Cs2NaScI6 (Fm-3m): calculated and measured properties

### Band gap
| source | value | notes |
|---|---|---|
| r2SCAN+rVV10 | 2.55 eV | calculated |
| rSCAN | 2.57 eV | calculated |
| DFT-PBE | 2.16 eV | calculated |
| DD-r2SCANH with spin-orbit coupling | 4.27 eV | calculated |
| DFT-PBEsol | 2.21 eV | calculated |
| hybrid DFT (HSE06) | 3.37 eV | calculated |
| WC | 2.22 eV | calculated |
| an optimally tuned hybrid with spin-orbit coupling | 4.73 eV | calculated |
| DFT (LDA) | 2.13 eV | calculated |
| GW (G0W0@PBE) | 4.59 eV | calculated |
| lab | 3.1 eV | optical gap, powder, diffuse reflectance |

### Lattice constant a
| source | value | notes |
|---|---|---|
| DFT-PBEsol | 11.85 Å | calculated |
| lab | 11.917 Å | single crystal, 298 K, single-crystal X-ray diffraction |